We ran r²SCAN on orthorhombic Ga4GeSb2Te in Fmm2, #42 (Fmm2 order) and found that its density is 5.410 g/cm³, its mean distance to the nearest neighbour is 2.542 Å, its lattice constant a is 8.587 Å, its lattice constant b is 25.62 Å and its lattice constant c is 12.10 Å.
When Ba2YBiO2Te3 in Cm is calculated with r²SCAN, the density is 6.058 g/cm³, the mean distance to the nearest neighbour is 2.542 Å, the lattice constant a is 14.59 Å, the lattice constant b is 4.387 Å, the lattice constant c is 9.938 Å and the β of the conventional cell is 121.7 °.
When cubic Ir3Cd7 in Im-3m, #229 is calculated with r²SCAN, the density is 10.76 g/cm³, the mean distance to the nearest neighbour is 2.759 Å, the lattice constant a is 9.441 Å and the mean distance from the Cd site to its first shell of neighbours is 2.850 Å.
We ran r²SCAN on tetragonal Ru2CuNiAl4 in P4mm, #99 and found that its density is 6.981 g/cm³, its mean distance to the nearest neighbour is 2.518 Å, its lattice constant a is 3.008 Å, its lattice constant c is 11.36 Å and its mean distance from the Cu site to its 14 nearest neighbours is 2.729 Å.
We ran HSE on monoclinic BaSr2Zn3O6 in C2, #5 and found that its density is 5.304 g/cm³, its mean distance to the nearest neighbour is 2.076 Å, its lattice constant a is 10.03 Å, its lattice constant b is 5.708 Å, its lattice constant c is 6.613 Å and its β of the conventional cell is 90.78 °.
When Ce2Ni4InSi3 in P-4m2 is calculated with r²SCAN, the density is 7.329 g/cm³, the mean distance to the nearest neighbour is 2.496 Å, the lattice constant a is 4.050 Å, the lattice constant c is 9.861 Å and the mean distance from the Ce site to its 17 nearest neighbours is 3.158 Å.
We ran r2SCAN+rVV10 on orthorhombic Mg2Sn2Se3Te in Amm2, #38 and found that its density is 5.121 g/cm³, its mean distance to the nearest neighbour is 2.721 Å, its lattice constant a is 8.380 Å, its lattice constant b is 4.115 Å, its lattice constant c is 12.23 Å and its mean distance from the Mg site to its 5 nearest neighbours is 2.886 Å.
When rhombohedral Ni5CuIn2 in R-3m, #166 is calculated with r²SCAN, the density is 9.539 g/cm³, the mean distance to the nearest neighbour is 2.540 Å, the lattice constant a is 4.165 Å, the lattice constant c is 20.39 Å and the mean distance from the In site to its 8 nearest neighbours is 2.550 Å.
We ran r²SCAN on La2TiZnAs2O2 in P-4m2 and found that its density is 6.174 g/cm³, its mean distance to the nearest neighbour is 2.469 Å, its lattice constant a is 4.084 Å, its lattice constant c is 9.238 Å and its mean distance from the As site to its 4 nearest neighbours is 2.562 Å.
We ran GGA-PBEsol on monoclinic Pt2PdNi3 in P2/m, #10 and found that its density is 14.60 g/cm³, its mean distance to the nearest neighbour is 2.588 Å, its lattice constant a is 4.457 Å, its lattice constant b is 2.671 Å, its lattice constant c is 6.435 Å and its β of the conventional cell is 93.16 °.
When HgCN2 in R-3m is calculated with r²SCAN, the density is 7.034 g/cm³, the mean distance to the nearest neighbour is 1.533 Å, the lattice constant a is 3.673 Å, the lattice constant c is 14.59 Å and the mean distance from the Hg site to its 6 nearest neighbours is 2.436 Å.
We ran r²SCAN on hcp Hf in P63/mmc and found that its density is 13.33 g/cm³, its lattice constant a is 3.195 Å and its lattice constant c is 5.031 Å. Measurements on it find a density of 13.3 g/cm³ (α) and a = 3.19 Å (experimental value quoted from Kittel and Donohue).